First-principles data

Task: estimate the r2SCAN+D3(BJ) result for Rb₂TiCl₄Br₂ (I4/mmm, no. 139).
Answer: formation energy per atom -2.1 eV/atom

Task: estimate the r²SCAN result for BeZnS2 (Pna21).
Answer: formation energy per atom -1.1 eV/atom

Q: What does DFT-LDA give for Ca3GeN3 (R-3) (remark: doubtful: it includes the strain energy of another functional's geometry)?
A: The formation energy per atom is -1.1 eV/atom.

Task: estimate the BEEF-vdW result for VSn (I4/mmm) (remark: doubtful: it includes the strain energy of another functional's geometry).
Answer: formation energy per atom 0.0 eV/atom

Q: What does SevenNet-0 (machine-learned potential) give for SrMg₅Pd₂ (Immm, no. 71)?
A: The formation energy per atom is -0.4 eV/atom.

Q: What does GGA-PBEsol give for Co₈AlB₃ (P422, no. 89)?
A: The formation energy per atom is -0.2 eV/atom.

Q: What does GGA-PBEsol give for La₃NiIn₃Ge₂ (P6̄2m, no. 189)?
A: The formation energy per atom is -0.7 eV/atom.

Task: estimate the BEEF-vdW result for TiTa₂Se₄ (C2/m, no. 12) (remark: doubtful: it includes the strain energy of another functional's geometry).
Answer: formation energy per atom -0.8 eV/atom

Q: What does GGA-PBEsol give for Ca₂Pd₃ (Cmce, no. 64)?
A: The formation energy per atom is -0.6 eV/atom.

Task: estimate the r²SCAN result for CoAg (P3̄m1, no. 164).
Answer: formation energy per atom 0.3 eV/atom

Q: What does GGA-PBEsol give for Au₂AlGaGe₂Se₈ (C2, no. 5)?
A: The formation energy per atom is -0.3 eV/atom.

Task: estimate the PET-OMAD-S (machine-learned potential) result for Sr2Ir2Sn (C2/c).
Answer: formation energy per atom -0.4 eV/atom

Task: estimate the HSE result for Nb₃Mo₃AgAl (R3, no. 146).
Answer: formation energy per atom 0.1 eV/atom

Q: What does r2SCAN+rVV10 give for Bi₃Se₄ (R3̄m, no. 166) (remark: doubtful: it includes the strain energy of another functional's geometry)?
A: The formation energy per atom is -0.3 eV/atom.
Measurements on it find a formation enthalpy of -0.3028 eV/atom (powder, 298 K, EMF of concentration cells).

Task: estimate the HSE result for U₂N₂Te (I4/mmm, no. 139) (remark: doubtful: it includes the strain energy of another functional's geometry).
Answer: formation energy per atom -1.8 eV/atom

Q: What does PET-MAD-S 1.6 (machine-learned potential) give for Cs₂PdS₂ (Cmc2₁, no. 36)?
A: The formation energy per atom is -1.0 eV/atom.

Task: estimate the r2SCAN+rVV10 result for Ti₂RuCoSi₂ (Pmn2₁, no. 31).
Answer: formation energy per atom -0.8 eV/atom

Q: What does GGA-PBEsol give for Sr₂LaTaO₆ (C2/m, no. 12)?
A: The formation energy per atom is -3.2 eV/atom.

Q: What does PET-OMat-S (machine-learned potential) give for Ta2W (I4/mmm)?
A: The formation energy per atom is -0.1 eV/atom.

Task: estimate the SevenNet-l3i5 (machine-learned potential) result for ZrTa3Si4C8 (P1).
Answer: formation energy per atom -0.1 eV/atom

Task: estimate the PET-MAD-S 1.6 (machine-learned potential) result for TiNbC₂ (P4/mmm, no. 123).
Answer: formation energy per atom -0.9 eV/atom

Task: estimate the PET-MAD-S 1.6 (machine-learned potential) result for Fr₄Zn₂Cd₂SbAs₃ (Imm2, no. 44).
Answer: formation energy per atom -0.4 eV/atom

Q: What does r2SCAN+rVV10 give for Be₃HgTe₂S₂ (Cmm2, no. 35)?
A: The formation energy per atom is -0.6 eV/atom.

Task: estimate the SevenNet-l3i5+D3(BJ) (machine-learned potential) result for LaAlSiO₅ (C2/c, no. 15).
Answer: formation energy per atom -3.2 eV/atom